Simulation summary

| compound | symmetry | system | functional | remark | result | expt. |
|---|---|---|---|---|---|---|
| ordered WS1.25Se0.75 | Pm | -1% (001) biaxial strain | PET-OMAD-S+D3(BJ) (machine-learned potential) | - | volume per atom 17 Å³ per atom | - |
| ordered Hf0.5Zr0.5SSe | - | 2D form | r2SCAN meta-GGA | - | ionization energy 6.2 eV | - |
| β′-AgZn | Pm-3m | -1.5% (001) biaxial strain | r2SCAN meta-GGA | - | density of states within about 0.2 eV of the Fermi energy 0.236 states/eV per atom; ⟨vF⟩ 15.29 10⁵ m/s; mean biaxial stress (tension positive) -0.223 GPa | - |
| SSeW | R3m | at 1 GPa | GW (G0W0@PBE) | - | calculated energy gap 1.1 eV | SSeW (R3m): optical gap = 1.84 eV (film, 1 layer, photoluminescence band centre) |
| CaFe2O4-type CaCo2O4 | - | - | HSE06 hybrid DFT | - | calculated minimum direct energy gap 3.490 eV | - |
| cinnabar mercuric telluride | - | -0.5% (0001) biaxial strain | DFT (PBE) | - | lowest zone-center optical phonon frequency (negative if imaginary) 16.77 cm^-1 | - |
| CuS3Ta | Pnma | - | PBE0 | doubtful: the step to a band edge, which was taken from another method's bands, may not hold here | calculated energy gap 1.6 eV | band gap = 1.24 eV (photoluminescence) |
| lanthanum orthoniobate | P-4m2 | - | DFT (PBE) | - | volume per atom 13 Å³ per atom | LaNbO4 (C2/c): volume = 13.95 Å³/atom (diffraction) |
| K5AgS3 | P-62m | +1.5% biaxial strain in the (0001) plane | HSE06@PBE | - | calculated energy gap 2.1 eV | - |
| ordered ZrSe1.5S0.5 | - | 2D form, +1.5% equibiaxial in-plane strain | DFT-LDA | - | CBM effective mass 0.37 mₑ | - |
| beryllia | F-43m | -1.6% (111) biaxial strain | DFT (PBE) | - | calculated minimum direct energy gap 7.589 eV | unstrained BeO (wurtzite, P63mc): band gap = 10.6 eV |
| Co2IP | P-6m2 | - | DFT (PBEsol) | - | density of states within about 0.2 eV of the Fermi energy 0.821 states/eV per atom; ⟨vF⟩ 2.917 10⁵ m/s | - |